Calculated properties

Task: estimate the DFT (PBE) result for cubic ordered Ge0.125Si0.875 (P-43m) (-1% uniaxial strain parallel to [111]).
Answer: volume 20.6 Å³ per atom

Q: What does WC give for rhombohedral GST124 (R-3m) (-1% equibiaxial strain in (0001))?
A: The volume is 29.4 Å³ per atom.

Q: What does DFT (PBE) give for cubic Co3 N1 V1 (Pm-3m)?
A: The volume is 10.5 Å³ per atom.

Task: estimate the PET-OMat-S (machine-learned potential) result for rhombohedral Fe3 In1 O6 (R3) (+3% equibiaxial strain in (0001)).
Answer: volume 11.6 Å³ per atom

Task: estimate the DFT (PBE) result for hexagonal Co6 Ge6 Zr1 (P6/mmm).
Answer: volume 13.3 Å³ per atom
In the lab, it shows a volume of 13.32 Å³/atom (diffraction).

Task: estimate the PET-OMat-S (machine-learned potential) result for orthorhombic Fe2 Ni3 Pd1 Pt2 (Pmm2).
Answer: volume 13.0 Å³ per atom

Q: What does rev-vdW-DF2 give for GeBi3SbS7 (P3m1)?
A: The volume is 24.7 Å³ per atom.

Task: estimate the DFT (PBE) result for orthorhombic Al1 As1 Ni2 (Pmn21) (+1.6% equibiaxial strain in (001)).
Answer: volume 13.7 Å³ per atom

Q: What does DFT (PBE) give for cubic Hf1 O6 Pb1 Sr2 (Fm-3m)?
A: The volume is 14.9 Å³ per atom.

Task: estimate the PET-OMat-S (machine-learned potential) result for tetragonal silicon dioxide (I41/amd) (under an applied pressure of 4 GPa).
Answer: volume 8.7 Å³ per atom
Experiment gives SiO2 (P3121) at ambient pressure a volume of 12.58 Å³/atom (diffraction).

Task: estimate the MACE-MPA-0 (machine-learned potential) result for rhombohedral Cr2 Hf2 N5 Zr1 (R3m).
Answer: volume 10.6 Å³ per atom

Q: What does r2SCAN meta-GGA give for tetragonal Al2 Ca1 Hf1 O6 (P4/mmm)?
A: The volume is 9.7 Å³ per atom.

Task: estimate the DFT (PBE) result for monoclinic Ge1 N8 Si4 Zr1 (Pm).
Answer: volume 12.0 Å³ per atom

Q: What does PET-OMat-S+D3(BJ) (machine-learned potential) give for cubic rubidium hexafluoronickelate(IV) (Fm-3m)?
A: The volume is 16.8 Å³ per atom.
As measured, it has a volume of 16.83 Å³/atom (diffraction).

Task: estimate the PET-OMat-S (machine-learned potential) result for tetragonal ordered Nb0.8Ta0.2N (I4/mmm).
Answer: volume 11.0 Å³ per atom

Task: estimate the SevenNet-l3i5 (machine-learned potential) result for Cr2WMoN4 (P3m1) (-3% biaxial strain in the (0001) plane).
Answer: volume 9.0 Å³ per atom

Q: What does rev-vdW-DF2 give for cubic indium(I) bromide (Pm-3m)?
A: The volume is 30.7 Å³ per atom.
In experiments on InBr (Cmcm), the volume is 32.67 Å³/atom (diffraction).

Task: estimate the DFT (PBEsol) result for rhombohedral Cl1 F2 K1 (R-3m).
Answer: volume 17.4 Å³ per atom

Q: What does PET-MAD-S 1.6+D3(BJ) (machine-learned potential) give for rhombohedral Cl1 Li1 P1 Y1 (R3m) (+0.75% equibiaxial strain in (0001))?
A: The volume is 21.9 Å³ per atom.

Q: What does DFT (PBEsol) give for orthorhombic Al1 Co2 O4 (Imma) (remark: not the ground state; doubtful)?
A: The volume is 9.2 Å³ per atom.

Task: estimate the DFT (PBEsol) result for In2Cu (Fm-3m) (at 20 GPa).
Answer: volume 17.1 Å³ per atom

Task: estimate the DFT (PBEsol) result for hexagonal C2 Nb1 Si1 (P63mc).
Answer: volume 12.1 Å³ per atom

Q: What does PBE+U give for Rb4Cu3FeF12 (Amm2)?
A: The volume is 15.2 Å³ per atom.

Task: estimate the PET-OMat-S (machine-learned potential) result for trigonal ordered Sn0.125Ge0.625Si0.25 (P3m1) (-1.5% uniaxial strain parallel to [0001]).
Answer: volume 24.1 Å³ per atom